{"compound": "orthorhombic ZnGeCSe", "space_group": "I212121", "method": "DFT (PBEsol)", "lattice constant a [Å]": 4.919, "lattice constant b [Å]": 5.102, "lattice constant c [Å]": 10.60, "density [g/cm³]": 5.717, "mean distance to the nearest neighbour [Å]": 2.101, "shortest distance from Ge to its first shell of neighbours [Å]": 1.961}
{"compound": "lithium niobite (LiNbO2)", "system": "-2% biaxial strain parallel to (11-20)", "method": "GW (G₀W₀@PBE)", "calculated smallest direct gap [eV]": 2.249}
{"compound": "hexagonal ZrS", "space_group": "P63/mmc", "method": "DFT (PBEsol)", "volume [Å³ per atom]": 17, "measured": "ZrS (P4/nmm): volume = 19.88 Å³/atom (diffraction)"}
{"compound": "orthorhombic AgCuRu2", "space_group": "Pmmm", "method": "DFT (PBE)", "remark": "doubtful: it includes the strain energy of another functional's geometry", "formation energy [eV per atom]": 0.6}
{"compound": "trigonal Hf5VCN5", "space_group": "P3m1", "system": "at 8 GPa", "method": "DFT (PBEsol)", "density of states within about 0.4 eV of the Fermi level [states/eV per atom]": 0.390}
{"compound": "hexagonal AlBN2", "space_group": "P-6m2", "method": "PET-OMAD-S (machine-learned potential)", "remark": "doubtful: it includes the strain energy of another functional's geometry", "formation energy [eV per atom]": -0.4}
{"compound": "L12 VRh3", "system": "+1.6% uniaxial deformation along [001]", "method": "MACE-MPA-0 (machine-learned potential)", "volume [Å³ per atom]": 14, "measured": "unstrained VRh3 (Pm-3m): volume = 13.66 Å³/atom (diffraction)"}
{"compound": "trigonal CoCuNi", "space_group": "P3m1", "method": "PW91", "calculated band gap [eV]": 0.0}
{"compound": "orthorhombic InB3N4", "space_group": "Imm2", "system": "at 3 GPa", "method": "DFT-LDA", "remark": "doubtful", "mean electron effective mass [electron masses]": 0.84}
{"compound": "beta-PtO2", "system": "-1.2% biaxial strain parallel to (001)", "method": "DFT (PBE)", "lattice constant a [Å]": 4.492, "lattice constant b [Å]": 4.540, "lattice constant c [Å]": 3.206, "density [g/cm³]": 11.53, "mean distance to the nearest neighbour [Å]": 2.015, "shortest distance from Pt to its first shell of neighbours [Å]": 2.015, "measured": "PtO2 (Pnnm): a = 4.484, b = 4.539, c = 3.136 Å (experimental value quoted from Range et al. 1987, on the paper's own axes); unstrained PtO2 (P-3m1): density = 10.2 g/cm³"}
{"compound": "tetragonal Sc2AlN3", "space_group": "I4/mmm", "system": "+2.4% biaxial strain parallel to (110)", "method": "DFT (PBE)", "remark": "without LO-TO splitting", "highest zone-center phonon frequency [cm⁻¹]": 659}
{"compound": "trigonal Zr2VN3", "space_group": "P-3m1", "method": "DFT (PBE)", "remark": "doubtful", "volume [Å³ per atom]": 11}
{"compound": "tetragonal ordered Zr0.5Ti0.5N", "space_group": "P4/mmm", "method": "DFT (PBEsol)", "formation energy [eV per atom]": -1.8}
{"compound": "MAX-phase Mo2GaC", "method": "r2SCAN meta-GGA", "density of states within about 0.2 eV of the Fermi level [states/eV per atom]": 0.531}
{"compound": "wurtzite InSb", "method": "PET-OMAD-S (machine-learned potential)", "remark": "without LO-TO splitting", "highest zone-center phonon frequency [cm⁻¹]": 174, "measured": "InSb (zincblende, F-43m): highest zone-centre phonon = 179.6 cm⁻¹ (300 K, polarized micro-Raman)"}
{"compound": "CuAu-I ordered In0.5Ga0.5As", "method": "DFT (PBEsol)", "remark": "without LO-TO splitting", "highest zone-center phonon frequency [cm⁻¹]": 237}
{"compound": "MgZnSiO4", "space_group": "Imma", "system": "+1.2% uniaxial strain along [010]", "method": "r2SCAN meta-GGA", "volume [Å³ per atom]": 10}
{"compound": "orthorhombic Cu6PbGa", "space_group": "Pmm2", "method": "DFT (PBEsol)", "volume [Å³ per atom]": 14}
{"compound": "hexagonal Mn4C2AsCl", "space_group": "P-6m2", "method": "DFT (PBEsol)", "net magnetic moment [μB per atom]": 1.1}
{"compound": "rhombohedral Lu2GaAlO6", "space_group": "R3", "method": "PBE+D3", "formation energy [eV per atom]": -3.0}
{"compound": "rhombohedral ScBi2RuO6", "space_group": "R3", "method": "DFT (PBE)", "formation energy [eV per atom]": -1.6}
{"compound": "wurtzite AlSb", "method": "PBE+D3(BJ)", "volume [Å³ per atom]": 29, "measured": "AlSb (F-43m): volume = 28.86 Å³/atom (diffraction)"}
{"compound": "tetragonal YBaCuMnO5", "space_group": "P4mm", "method": "PET-OMat-S (machine-learned potential)", "bulk modulus [GPa]": 104}
{"compound": "orthorhombic YTaO4", "space_group": "Cmmm", "method": "HSE06 hybrid DFT", "calculated smallest direct gap [eV]": 4.276, "measured": "YTaO4 (C2/c): band gap = 5.0 eV (transmittance)"}
{"compound": "monoclinic IrPt2PdSi4", "space_group": "Pm", "system": "-1% uniaxial deformation along [010]", "method": "DFT (PBEsol)", "longest distance from Pd to its first shell of neighbours [Å]": 2.909, "mean transverse strain [%]": 0.374}
{"compound": "trigonal Te", "space_group": "P3121", "method": "DFT (PBE)", "remark": "doubtful: the gap is so narrow that the bands may be crossed or inverted", "calculated band gap [eV]": 0.0, "measured": "band gap = 0.34 eV (hexagonal)"}
{"compound": "rock-salt RbI", "space_group": "Fm-3m", "system": "at 3 GPa", "method": "r2SCAN meta-GGA", "remark": "doubtful", "mean electron effective mass [electron masses]": 0.32, "measured": "RbI (Fm-3m) at ambient pressure: electron mass = 0.72 m_e (polaron mass, cyclotron resonance)"}
{"compound": "rhombohedral WNbC", "space_group": "R3m", "system": "at the lattice parameters of WMoC", "method": "optB88-vdW", "density of states within about 0.2 eV of the Fermi level [states/eV per atom]": 0.594, "mean Fermi velocity [10⁵ m/s]": 5.305}
{"compound": "CsH2PO4", "space_group": "P21/m", "system": "+2.25% shear strain between [001] and [010]", "method": "SevenNet-0 (machine-learned potential)", "energy relative to the unstrained cell [meV/atom]": -1.533, "shear stress [GPa]": -0.083}
{"compound": "InAl2GaO6", "space_group": "R3", "system": "+3% biaxial strain in the (0001) plane", "method": "r2SCAN meta-GGA", "calculated smallest direct gap [eV]": 3.475}
{"compound": "trigonal TiO2", "space_group": "P3221", "system": "-1.6% uniaxial deformation along [1-100]", "method": "GFN1-xTB (tight binding)", "calculated band gap [eV]": 3.1, "measured": "unstrained TiO2 (phase not stated): band gap = 3.2 eV (bulk)"}
{"compound": "NiAgSi4", "space_group": "P4/mmm", "system": "-2% biaxial strain in the (001) plane", "method": "DFT (PBEsol)", "strain normal to the (001) plane [%]": 3.120}